DFT results

Calculations on the (010) surface of AlGaInAs$_{3}$ (Cm) (4.1 Å film) with GGA-PBEsol yield a calculated minimum direct energy gap of 1.759 eV. With HSE06@PBE, we obtain for the (0001) surface of rhombohedral In$_{2}$O$_{3}$ (9.8 Å film) a calculated minimum direct energy gap of 2.797 eV. As measured, bulk In2O3 (cubic bixbyite, Ia-3) has an optical gap of 3.75 eV. With WC, we obtain for W$_{4}$S$_{7}$Te (Cm) a calculated minimum direct energy gap of 1.476 eV. With vdW-DF-cx, we obtain for an ultrathin sheet of PtPdSe$_{2}$S$_{2}$ (P$\bar{1}$) (2 layers) a calculated minimum direct energy gap of 1.215 eV. Calculations on MgCaS$_{2}$ (R$\bar{3}$m) with r²SCAN yield a calculated minimum direct energy gap of 4.219 eV. With HSE06@PBE, we obtain for AlGaSb$_{2}$ (R3m) a calculated minimum direct energy gap of 1.018 eV. With DFT-LDA, we obtain for NbTaAg$_{2}$O$_{6}$ (R$\bar{3}$) a calculated minimum direct energy gap of 1.431 eV. With HSE06@PBE, we obtain for the (010) surface of Al2O3 (Pnnm) (19.4 Å film) a calculated minimum direct energy gap of 4.960 eV. As measured, bulk Al2O3 (α (corundum), R-3c) has a band gap of 9.0 eV (approximate value). With DFT-LDA, we obtain for a two-dimensional (2D) nanosheet of SSb₂SeTe (R3m) (1-layer slab) a calculated minimum direct energy gap of 1.045 eV. With HSE, we obtain for the (10$\bar{1}$0) surface of AlSc$_{5}$N$_{6}$ (P31m) (5.4 Å film) a calculated minimum direct energy gap of 1.782 eV. With HSE06@PBE, we obtain for cubic BP a calculated minimum direct energy gap of 4.296 eV. Measurements on BP (F-43m) find a smallest direct gap of 4.25 eV (film, photo- and electroreflectance). Calculations on the (10-10) surface of wurtzite CdTe (P63mc) (4.0 Å film) with GGA-PBE yield a calculated minimum direct energy gap of 1.687 eV. When CdTe (P63mc) is measured, the band gap is 1.47 eV (film, UV-Vis absorption). Calculations on the (110) surface of CaV2O6 (C2/m) (13.8 Å film) with r²SCAN yield a calculated minimum direct energy gap of 2.773 eV. With GGA-PBEsol, we obtain for the (010) surface of AlGa$_{3}$P$_{3}$As (Cm) (7.9 Å film) a calculated minimum direct energy gap of 1.587 eV. With GGA-PBEsol, we obtain for the (11-20) surface of wurtzite MgTe (P63mc) (16.0 Å film) a calculated minimum direct energy gap of 2.554 eV. Experimentally, bulk MgTe (β, wurtzite, P63mc) has a band gap of 3.49 eV (direct). Calculations on TiGeO4 (Cmmm) with GGA-PBE yield a calculated minimum direct energy gap of 1.291 eV. Calculations on the (100) surface of TaAlO$_{4}$ (C2/m) (11.6 Å film) with GGA-PBEsol yield a calculated minimum direct energy gap of 3.992 eV. Calculations on a sheet of α-GeSe (Pnma) (3 layers) with HSE yield a calculated minimum direct energy gap of 1.421 eV. As measured, GeSe (Pnma) has a smallest direct gap of 1.52 eV (nanostructure, 4 layers, diffuse reflectance). Calculations on the (110) surface of Cs2SnBr2I4 (Imm2) (20.6 Å film) with HSE06@PBE yield a calculated minimum direct energy gap of 1.400 eV. As measured, Cs2SnBr2I4 (alloy, Fm-3m) has a band gap of 1.4 eV (film, from diffuse reflectance spectra). Calculations on the (0001) surface of beta-Si$_{3}$N$_{4}$ (7.3 Å film) with vdW-DF-cx yield a calculated minimum direct energy gap of 1.843 eV. In the lab, bulk Si3N4 (γ, spinel, Fd-3m) shows a band gap of 5.05 eV (direct). With HSE06@PBE, we obtain for the (110) surface of galena (PbS) (Fm-3m) (16.7 Å film) a calculated minimum direct energy gap of 1.357 eV. Experimentally, bulk PbS (rocksalt, Fm-3m) has a smallest direct gap of 0.41 eV (300 K, direct). Calculations on an ultrathin sheet of Bi$_{2}$Te$_{3}$ (R$\bar{3}$m) (3 layers) with HSE yield a calculated minimum direct energy gap of 0.766 eV. As measured, bulk Bi2Te3 (R-3m) has a smallest direct gap of 0.18 eV. Calculations on an ultrathin sheet of CdTeMoO$_{6}$ (P$\bar{4}$2$_{1}$m) (1 layer) with HSE06@PBE yield a calculated minimum direct energy gap of 4.836 eV. In the lab, bulk CdTeMoO6 (tetragonal, P-421m) shows a band gap of 3.59 eV. Calculations on HfTiO4 (P21) with LDA+U yield a calculated minimum direct energy gap of 3.046 eV. Calculations on a sheet of AgBiOCl2 (Cmcm) (2 layers) with r2SCAN+rVV10 (remark: doubtful: the cells may differ in a second way, such as a distortion that only some of them made, so their differences needn't come from the stated change) yield a calculated minimum direct energy gap of 1.573 eV. With HSEsol, we obtain for Bi$_{2}$Sb$_{2}$Se$_{3}$Te$_{3}$ (Pm) a calculated minimum direct energy gap of 0.554 eV. Calculations on the (010) surface of Ge$_{2}$BiSbTe$_{5}$ (Cm) (6.2 Å film) with HSE (remark: doubtful: differences from other cells or methods may come from unequal k-meshes, smearings or other settings) yield a calculated minimum direct energy gap of 1.119 eV. With HSE06@PBE, we obtain for a two-dimensional (2D) nanosheet of AlGe₂S₅Sb (P3m1) (1-layer slab) a calculated minimum direct energy gap of 1.124 eV. With GGA-PBE, we obtain for Zr$_{2}$SrBaO$_{6}$ (I$\bar{4}$2m) a calculated minimum direct energy gap of 3.516 eV. Calculations on the (10$\bar{1}$0) surface of wurtzite CdS (P6$_{3}$mc) (18.1 Å film) with GGA-PBE yield a calculated minimum direct energy gap of 1.299 eV. When bulk CdS (P63mc) is measured, the band gap is 2.42 eV. With GGA-PBEsol, we obtain for the (11$\bar{2}$0) surface of Al$_{4}$P$_{3}$As (R3m) (7.8 Å film) a calculated minimum direct energy gap of 1.442 eV. With DFT-LDA, we obtain for the (11$\bar{2}$0) surface of Zn$_{2}$SrN$_{2}$ (P$\bar{3}$m1) (5.4 Å film) (remark: doubtful: the gap is so narrow that the bands may be crossed or inverted) a calculated minimum direct energy gap of 0.139 eV. As measured, bulk Zn2SrN2 (P-3m1) has a band gap of 1.6 eV (powder).